Formula, Space group, Functional, Result, measured
RuIO6, R-3, DFT (r2SCAN), highest magnetic moment on any atom 1.39 μ_B; μ_0M_s 0.00 T; energy by which FM order is favored over the best competing order -53 meV per magnetic atom, -
YTiB4, Cmmm, DFT (r2SCAN), highest magnetic moment on any atom 0.26 μ_B; μ_0M_s 0.09 T; magnitude of the spin polarisation of the Fermi-level density of states 31 %; energy by which FM order is favored over the best competing order 9 meV per magnetic atom, -
Rb2SrOs2O7, I4/mmm, DFT (r2SCAN), highest magnetic moment on any atom 1.03 μ_B; μ_0M_s 0.00 T; energy by which FM order is favored over the best competing order -208 meV per magnetic atom, -
Cs2RbGdI6, R3, DFT (PBE), highest magnetic moment on any atom 6.91 μ_B; μ_0M_s 0.14 T; energy by which FM order is favored over the best competing order 0.0 meV per magnetic atom, -
Ag2CuMnO4, C2, DFT (PBE), highest magnetic moment on any atom 2.29 μ_B; μ_0M_s 0.23 T; energy by which FM order is favored over the best competing order 65 meV per magnetic atom, -
MnHg, Pnma, DFT (r2SCAN), highest magnetic moment on any atom 4.22 μ_B; μ_0M_s 0.00 T; magnitude of the spin polarisation of the Fermi-level density of states 0.0 %; energy by which FM order is favored over the best competing order -79 meV per magnetic atom, "MnHg (Pm-3m): ordered moment 3.7 μB (powder, for Mn, neutron diffraction)"
Fe2V2O7, C2/m, DFT (PBE), highest magnetic moment on any atom 3.46 μ_B; μ_0M_s 0.69 T; magnitude of the spin polarisation of the Fermi-level density of states 100 %; energy by which FM order is favored over the best competing order 11.4 meV per magnetic atom, -
spinel CaCr2O4, -, DFT (r2SCAN), highest magnetic moment on any atom 2.46 μ_B; μ_0M_s 0.00 T; energy by which FM order is favored over the best competing order -1.2 meV per magnetic atom, "CaCr2O4 (Pnma): ordered moment 2.88 μB (for Cr, 1.5 K, neutron powder diffraction)"